Computed values

Formula & Space group & Case & Method & Remark & Result & experimental value \\
\hline
akimotoite (magnesium metasilicate) & R-3 & +1.5% uniaxial strain along [1-100], other dimensions held & r2SCAN & - & lowest optical phonon at the zone centre (negative if imaginary) 282.6 cm⁻¹; mean electronic relative permittivity 3.010; long-wavelength refractive index (mean over directions) 1.735 & unstrained MgSiO3 (Pbca): electronic permittivity 2.69 (along b, 60 K, polarised infrared reflectance); unstrained MgSiO3 (enstatite): refractive index 1.66 (at 589 nm, single listed value) \\
Ga2Ag2S3Se & C2 & - & HISS & - & computed band gap 2.6 eV & - \\
ordered PbS0.8Se0.2 & I4/mmm & - & PET-OMAD-S (machine-learned potential) & - & bulk modulus 53 GPa & - \\
MgNb2O6 (magnesium metaniobate) & Amm2 & - & r2SCAN & doubtful & hole mass (harmonic mean over directions) 2.521 m_e & - \\
TlCdAsCl6 & P312 & on the lattice of TlCdSbCl6 & DD-PBE0 & - & computed smallest direct gap 4.949 eV & - \\
B1 silver monochloride & - & -1.6% uniaxial strain along [111] & r2SCAN & - & computed band gap 1.5 eV & unstrained AgCl (rock-salt, Fm-3m): band gap 3.2 eV (300 K, indirect) \\
C2Cl4S2 & P21/c & - & HSE06+D3(BJ) & - & computed band gap 4.3 eV & - \\
WCu2Ni & P4/mmm & on the lattice of WRu2Ni & HSE06 & - & computed band gap 0.0 eV & - \\
BaSeS & Cmcm & - & r2SCAN+D3(BJ) & - & formation energy -1.7 eV per atom & - \\
SrMg5Sb4 & P-3m1 & - & PET-OMat-S+D3(BJ) (machine-learned potential) & - & volume 27 Å³ per atom & - \\
Sc3GaO (scandium gallium oxide) & P63/mmc & - & MACE-MPA-0 (machine-learned potential) & - & lowest optical phonon at the zone centre (negative if imaginary) 53.38 cm⁻¹ & - \\
NaCuHgGeSSe3 & P1 & on the lattice of NaCuHgSnSSe3 & r2SCAN & - & lowest optical phonon at the zone centre (negative if imaginary) 30.09 cm⁻¹ & - \\